Calculated properties

## Cu2CdGeSeS3 (space group P1)
r2SCAN results
E_form: -0.48 eV/atom

## In2S3 (space group R-3m)
r²SCAN+D3(BJ) results
mean atomic volume: 24.2 A^3/atom
observed: In2S3 (R-3c): volume = 21.83 Å³/atom (diffraction)

## CdLi4P2 (space group R-3m)
PBEsol results
mean atomic volume: 18.7 A^3/atom

## Fe2S3 (space group C2/m)
BLYP results
remark: doubtful: the result may owe much to the strain of another method's geometry
net magnetic moment μ: 0.52 μB per atom

## NbPt3 (space group P2_1/m)
PBEsol results
mean atomic volume: 15.4 A^3/atom
observed: volume = 15.35 Å³/atom (diffraction)

## GeMo2Pd2Si (space group Pmc2_1)
PBEsol results
Debye characteristic temperature from elastic data: 378.4 K

## Ca2CeIn9 (space group I4/mmm)
SevenNet-l3i5 (machine-learned potential) results
bulk modulus: 37 GPa

## S5Se2TeZr4 (space group P3m1), at 4 GPa
rMGGAC results
remark: doubtful: the average over energy may be far from the value at the Fermi level itself, and can even change the other way
DOS near E_F (about ±0.4 eV): 0.342 states/eV per atom

## Ag2Se3 (space group Immm)
LDA results
mean atomic volume: 22.0 A^3/atom

## Al5Cu6Ta (space group Cmmm), +1.6% biaxial strain in the (001) plane
r2SCAN results
DOS near E_F (about ±0.4 eV): 0.375 states/eV per atom
E(ε) − E(0): 1.622 meV per atom
half-trace of the in-plane stress tensor (compression negative): 0.978 GPa

## RuTa15 (space group Pm-3m)
PET-OMAD-S (machine-learned potential) results
E_form: -0.07 eV/atom

## C8H6O4 (space group P-1), at 4 GPa
r²SCAN+D3(BJ) results
remark: without LO-TO splitting
ω_max(Γ): 3305 cm^-1

## S4SbSr (space group P-1)
r2SCAN results
mean atomic volume: 25.9 A^3/atom

## C2CoMn (space group Amm2), at 6 GPa
PBEsol+SOC results
DOS near E_F (about ±0.4 eV): 0.499 states/eV per atom

## TaPt7 (space group I4/mmm)
EAM (force field) results
bulk modulus: 238 GPa

## Cd2Pb4SSe4Te (space group C2), +1.6% biaxial strain in the (100) plane, other dimensions held
r2SCAN results
E(ε) − E(0): 3.719 meV per atom
half-trace of the in-plane stress tensor (compression negative): 1.336 GPa

## BaGe2PbRu (space group I4mm)
vdW-DF2 results
DOS near E_F (about ±0.2 eV): 0.789 states/eV per atom

## CdSe3Zn2 (space group Cmc2_1)
PBEsol results
hole effective mass (harmonic mean over directions): 0.225 m_e

## β-O7V2Zn2, -4.5% biaxial strain in the (001) plane
PBEsol results
remark: doubtful: it relaxed to a cell whose proportions differ from the given one's by over 8%
theoretical direct band gap: 1.774 eV

## I2SeSr2 (space group P-3m1)
PET-OMat-S+D3(BJ) (machine-learned potential) results
E_form: -2.05 eV/atom

## AlCuS2 (space group P4_2/m), on the lattice of CuAlSe2
PBEsol results
bulk modulus: 7 GPa
observed: AlCuS2 (I-42d): bulk modulus = 99 GPa (300 K, X-ray diffraction under pressure)

## Ca2O8SnTi2 (space group C2/m)
LC-ωPBE results
theoretical direct band gap: 10.51 eV

## Ta2VSiC4 (space group P3m1)
TM results
mean atomic volume: 12.3 A^3/atom

## hexagonal TeZn (space group P6_3mc), +1% uniaxial strain along [11-20]
PET-OMAD-S+D3(BJ) (machine-learned potential) results
E(ε) − E(0): 0.493 meV per atom
uniaxial normal stress (compression negative): 0.600 GPa